Computed values

Sn5MgS6 (P4mm)
functional: rev-vdW-DF2
remark: doubtful: the gap is so narrow that the bands may be inverted
hole mass (harmonic mean over directions): 0.489 m_e

Sr2BiVO6 (I4/m)
functional: PBE
hole mass (harmonic mean over directions): 0.339 m_e

SnSi3O8 (Cmmm)
functional: HSE06@PBE
theoretical band gap: 5.39 eV

PtCrO2 (C2/m)
functional: PBEsol
remark: doubtful: it includes the strain energy of another functional's geometry
energy of formation: -1.45 eV/atom

CaPb3I8, 2D form, in-plane εxx = εyy = +1.5%
functional: r²SCAN+rVV10
energy relative to the unstrained cell: 1.825 meV/atom
mean in-plane stress, positive in tension: 0.317 N/m

TiVO4 (P-421m), -1.5% biaxial strain in the (100) plane
functional: MACE-MPA-0 (machine-learned potential)
energy relative to the unstrained cell: 4.145 meV/atom
mean in-plane stress, positive in tension: -4.134 GPa

MgZn2O3 (Imm2), +3% biaxial strain in the (001) plane, other dimensions held
functional: PBE
lowest optical phonon at the zone centre (negative if imaginary): 120.8 cm⁻¹
mean electronic relative permittivity: 4.268
long-wavelength refractive index (mean over directions): 2.066

Sc2O2Se (I4/mmm)
functional: GW (G₀W₀@PBE)
theoretical smallest direct gap: 3.431 eV

In2AlSb2As (P3m1), +1.2% biaxial strain parallel to (0001)
functional: PET-MAD-S 1.6 (machine-learned potential)
remark: without LO-TO splitting
top optical phonon: 344 cm-1

GdScO3 (P3m1)
functional: SevenNet-0 (machine-learned potential)
volume: 13.0 Å³/atom
measured: GdScO3 (Pnma): volume = 12.47 Å³/atom (diffraction)

In2Al3Sb5 (R3m)
functional: RPBE
energy of formation: -0.16 eV/atom

W3VS6Se2 (P3m1)
functional: PBE
density of states within about 0.4 eV of the Fermi level: 0.166 states/eV per atom
spin polarisation near the Fermi level: -29.45 %
largest spin moment on one atom: 0.982 μB

Al6P2NAs3 (P31m)
functional: MACE-MPA-0 (machine-learned potential)
energy of formation: -0.58 eV/atom

cubic perovskite BaRuO3 (Pm-3m)
functional: SevenNet-l3i5 (machine-learned potential)
volume: 13.4 Å³/atom
measured: BaRuO3 (R-3m): volume = 13.78 Å³/atom (diffraction)

TiSi3O8 (C2/m)
functional: r2SCAN
remark: doubtful
mean electron mass: 2.54 m_e

beta-MoB (Cmcm)
functional: r2SCAN
volume: 10.3 Å³/atom
measured: MoB (I41/amd): volume = 10.23 Å³/atom (diffraction)

rock-salt TiN, under uniaxial strain of +1.5% in the [111] direction, other dimensions fixed
functional: PBEsol
remark: without LO-TO splitting
top optical phonon: 521 cm-1

LiBiSCl2 (Cmcm)
functional: SevenNet-l3i5+D3(BJ) (machine-learned potential)
energy of formation: -1.23 eV/atom

Li3AuNi2O4 (Fddd)
functional: PBE+U
largest spin moment on one atom: 1.680 μB

Si7C (P3m1), +1.6% uniaxial deformation along [11-20]
functional: GFN1-xTB (tight binding)
energy relative to the unstrained cell: 0.867 meV/atom
uniaxial stress, positive in tension: 1.368 GPa

AuFeOS (R3m), +2.4% biaxial strain parallel to (0001)
functional: r2SCAN
remark: doubtful: the average over energy may be far from the value at the Fermi level itself, and can even change the other way
density of states within about 0.2 eV of the Fermi level: 0.460 states/eV per atom
mean Fermi velocity: 3.097 10⁵ m/s
spin polarisation near the Fermi level: -37.54 %

In3Ga5Te3Se5 (P3m1)
functional: PBE+D3(BJ)
lattice constant a: 3.979 Å
lattice constant c: 32.92 Å
density: 5.411 g/cm³
mean distance to the nearest neighbour: 2.590 Å
shortest distance from Se to its first shell of neighbours: 2.538 Å
longest distance from Se to its first shell of neighbours: 2.652 Å

Mg5Cd2O7 (C2/m), -3% biaxial strain in (001), no Poisson relaxation
functional: PBEsol
theoretical smallest direct gap: 2.723 eV

HfZr2O6 (Immm)
functional: PBEsol
theoretical smallest direct gap: 3.736 eV